## zincblende copper(I) chloride (space group F-43m, no. 216), uniaxially strained by +2% along [001], zero transverse strain
GGA-PBEsol results
remark: without LO-TO splitting
top zone-centre optical mode: 161 cm⁻¹
lab value: unstrained CuCl (F-43m): highest zone-centre phonon 166 cm⁻¹ (4.2 K, inelastic neutron scattering)

## ilmenite-type manganese metagermanate, P = 15 GPa
r²SCAN results
electron band mass: 0.35 m_e

## Mg2Co3Pd3C2 (space group P-4m2)
MACE-MPA-0 (machine-learned potential) results
bulk elastic modulus: 142 GPa

## MnSiN2 (space group Pna21), +3.6% biaxial strain in the (001) plane
GGA-PBEsol results
remark: doubtful
energy relative to the unstrained structure: 24.24 meV atom⁻¹

## monoclinic BiAlCo₂ (space group P2₁, no. 4), under uniaxial strain of +1% in the [010] direction
GGA-PBE results
average volume per atom: 15 Å³/atom

## orthorhombic NbTiO₄ (space group Imm2, no. 44)
revPBE results
DOS within ~0.2 eV of E_F: 0.566 states/eV per atom
spin polarisation in the vicinity of the Fermi level: 63.62 %
highest spin moment of any atom: 0.416 μB

## orthorhombic BiTaK₂O₆ (space group Amm2, no. 38)
GGA-PBEsol results
computed energy band gap: 0.0 eV

## cubic Ni₇Hf₄Ge₆ (space group Im-3m, no. 229)
GGA-PBEsol results
average volume per atom: 14 Å³/atom

## GeSe (space group P63mc)
HSE results
computed energy band gap: 1.3 eV
lab value: GeSe (Pnma): band gap 1.0 eV (single crystal, optical absorption)

## tetragonal Si₃C (space group P-4m2, no. 115), +3.6% biaxial (001) strain at constant perpendicular cell length
GFN1-xTB (tight binding) results
computed energy band gap: 0.0 eV

## rhombohedral AlInSb₂ (space group R-3m, no. 166)
DFT-LDA results
E_form: 0.0 eV per atom

## monoclinic Ta₂SnMnO₈ (space group C2/m, no. 12), ferromagnetic (010) planes stacked antiferromagnetically
LDA+U results
highest spin moment of any atom: 4.467 μB

## Mg2SiGeN4 (space group Pc)
GGA-PBEsol results
a: 5.088 Å
b: 5.389 Å
unit-cell edge length c: 8.279 Å
ρ_calc: 3.800 g/cm3
average nearest-neighbor distance: 1.844 Å
β (conventional cell): 127.8 deg

## BiSbTe3, sheet
PBE+D3(BJ) results
electron band mass: 0.10 m_e

## FePb2TaSe6 (space group Fm-3m)
GGA-PBE results
E_form: -0.2 eV per atom

## GeInSbSe4 (space group R3m), on the lattice of GeBiSbSe4
vdW-DF-C09 results
DOS within ~0.2 eV of E_F: 0.429 states/eV per atom

## tetragonal ZrAl₂CaO₆ (space group I-42m, no. 121)
MACE-MPA-0+D3(BJ) (machine-learned potential) results
average volume per atom: 10 Å³/atom

## tetragonal PbCdTe₂ (space group P-4m2, no. 115), using the CdHgTe₂ cell parameters
GGA-PBEsol results
remark: doubtful: the gap is so narrow that the bands may be inverted
electron band mass: 0.23 m_e

## cubic InBSF₄ (space group F-43m, no. 216)
PET-MAD-S 1.6 (machine-learned potential) results
remark: without LO-TO splitting
top zone-centre optical mode: 1048 cm⁻¹

## monoclinic Cr₂CuAgSe₄ (space group Cm, no. 8), +3% biaxial (001) strain at constant perpendicular cell length
DFT-LDA results
average nearest-neighbor distance: 2.471 Å
minimum first-shell coordination distance d_min of Se: 2.431 Å
first-shell Se bond distance (max.): 2.687 Å

## Ga4P3As (space group Cm), +1.5% uniaxial strain along [010]
GGA-PBE results
harmonic mean of the directional hole effective masses: 0.171 m_e
energy relative to the unstrained structure: 1.719 meV atom⁻¹
applied uniaxial stress (σ > 0 for tension): 1.801 GPa

## orthorhombic TlCu₂LaBa₂O₇ (space group Pmm2, no. 25), under uniaxial strain of +0.5% in the [001] direction
GGA-PBEsol results
average volume per atom: 15 Å³/atom

## monoclinic Si₂SSe₃ (space group C2, no. 5)
MACE-MPA-0 (machine-learned potential) results
E_form: -0.5 eV per atom

## Mg2ZnO3 (space group P-3m1), -0.8% biaxial strain in the (0001) plane
GGA-PBE results
average high-frequency dielectric constant: 3.705
long-wavelength index of refraction (isotropic average): 1.925
signed birefringence (n_ε − n_ω): -0.010